Calculated properties

r²SCAN run on La2PdCu in Amm2, #38 finished: average volume per atom = 26 Å³ per atom
HSE run on Ca2NiCu in Amm2, #38 finished: lowest zone-center optical phonon frequency (negative if imaginary) = 121.1 cm⁻¹
r²SCAN run on YAg4In in F-43m, #216 (remark: doubtful: the average over energy may be far from the value at the Fermi level itself, and can even change the other way) finished: near-Fermi-level density of states (DOS, window half-width ≈ 0.2 eV) = 0.147 states/eV per atom
PBEsol+SOC run on ordered Si3Mo0.5W0.5Co2 in I4/mmm, #139 finished: theoretical E_gap = 0.0 eV
SevenNet-0 (machine-learned potential) run on scheelite-type barium molybdate(VI) in I41/a, #88 finished: average volume per atom = 18 Å³ per atom; vs expt.: volume 16.67 Å³/atom (298 K, diffraction)
SevenNet-l3i5 (machine-learned potential) run on Bi2CrAlO6 in R3, #146 finished: elastic constant C44 = 59.88 GPa, VRH Poisson's ratio = 0.272, polycrystalline P-wave velocity = 4.975 km s⁻¹, isotropic aggregate V_S = 2.785 km s⁻¹, Debye temperature from elastic constants = 404.1 K
HSE12s run on h-TiAl2 finished: theoretical E_gap = 0.0 eV
r²SCAN run on ordered Mg0.625Cd0.125Zn0.25O in P4/mmm, #123 finished: conduction-band effective mass = 0.34 mₑ
HSE run on CsZn2GaSe4 in I222 finished: theoretical E_g (direct) = 2.720 eV, hole eff. mass (directional harmonic avg.) = 1.123 mₑ
WC run on CaMgZnAl in F-43m, #216, P = 3 GPa finished: near-Fermi-level density of states (DOS, window half-width ≈ 0.2 eV) = 0.298 states/eV per atom, average Fermi velocity = 9.252 10⁵ m/s
GGA-PBEsol run on CaIrSn in P4/nmm finished: formation energy per atom = -0.6 eV per atom
rMS-RPBEl run on AgCuAl2O4 in P-6m2, #187, +1% (0001) biaxial strain, out-of-plane dimension fixed finished: elastic strain energy = 2.029 meV atom⁻¹, ⟨σ_∥⟩ (tension positive) = 3.507 GPa
AM05 run on NbPt3 in Pm-3m, #221 finished: near-Fermi-level density of states (DOS, window half-width ≈ 0.2 eV) = 1.381 states/eV per atom, average Fermi velocity = 2.482 10⁵ m/s
GGA-PBEsol run on AgLi4NBr2 in R-3m finished: theoretical E_gap = 0.6 eV
r²SCAN run on CuAu-ordered silver indium disulfide finished: average volume per atom = 25 Å³ per atom; vs expt.: AgInS2 (R-3m): volume 19.76 Å³/atom (diffraction)
HSE run on Nb2Co in I4/mcm, #140 (remark: without LO-TO splitting) finished: highest phonon wavenumber at q = 0 (without LO–TO splitting) = 318 cm⁻¹
TASK run on B4CO4 in I-4, #82 finished: hole eff. mass (directional harmonic avg.) = 1.988 mₑ
GGA-PBEsol run on GaGeAs in R-3m, #166 finished: average volume per atom = 23 Å³ per atom
HSE run on CoCuAl2 in Fm-3m, #225, constrained to the IrCuAl2 lattice finished: near-Fermi-level density of states (DOS, window half-width ≈ 0.2 eV) = 0.289 states/eV per atom, spin polarization ratio near the Fermi energy = -39.95 %, largest local spin magnetic moment μ_spin = 1.717 μ_B
ωB97X run on AgInTe2 (silver indium ditelluride) in P-4m2, #115 (remark: doubtful: the run may have ended in a false, metastable or unconverged electronic or spin state) finished: theoretical E_g (direct) = 4.331 eV; vs expt.: AgInTe2 (I-42d): smallest direct gap 1.12 eV (300 K, absorption)
r²SCAN run on Ti2Nb2Ru in I4/mmm, #139 finished: theoretical density = 7.822 g/cm^3, average nearest-neighbour interatomic distance = 2.720 Å, a-axis lattice constant = 3.161 Å, c-axis lattice parameter = 16.26 Å, average of the 14 shortest interatomic distances from the Nb site = 2.980 Å
r²SCAN run on Al2TaC3 in P-3m1, #164, +2% (10-10) biaxial strain, out-of-plane dimension fixed (remark: without LO-TO splitting) finished: highest phonon wavenumber at q = 0 (without LO–TO splitting) = 661 cm⁻¹
r2SCAN+rVV10 run on Mo2Ni4Al3Ga3 in I4/mmm finished: average volume per atom = 13 Å³ per atom
r²SCAN run on GaAl2B2N5 in Imm2 (remark: without LO-TO splitting) finished: highest phonon wavenumber at q = 0 (without LO–TO splitting) = 1053 cm⁻¹
optB88-vdW run on Ag2GeSSe2 in Imm2, #44 finished: theoretical E_gap = 0.0 eV
GGA-PBEsol run on In4Te3N in Pm-3m, #221 finished: formation energy per atom = 0.3 eV per atom
GGA-PBEsol run on RuRh3Al4 in P4/mmm, #123 finished: formation energy per atom = -1.0 eV per atom
rev-vdW-DF2+U run on ScVO4 in P2/c finished: hole eff. mass (directional harmonic avg.) = 1.372 mₑ
HSE run on ordered RaBe2As1.5P0.5 in Amm2, #38 finished: theoretical density = 6.179 g/cm^3, average nearest-neighbour interatomic distance = 2.508 Å, a-axis lattice constant = 5.476 Å, unit-cell edge length b = 5.475 Å, c-axis lattice parameter = 13.34 Å, mean P–neighbor distance (4 nearest neighbors) = 2.250 Å
HSE12 run on HfMoPtS6 in P3m1, #156 finished: theoretical E_gap = 0.0 eV
GGA-PBEsol run on AlInSi2O7 in C2, #5 (remark: without LO-TO splitting) finished: highest phonon wavenumber at q = 0 (without LO–TO splitting) = 1069 cm⁻¹
LDA run on YAg in P63/mmc, #194 (remark: doubtful: it includes the strain energy of another functional's geometry) finished: formation energy per atom = -0.1 eV per atom; vs expt.: YAg (Pm-3m): formation enthalpy -53.6 kJ/mol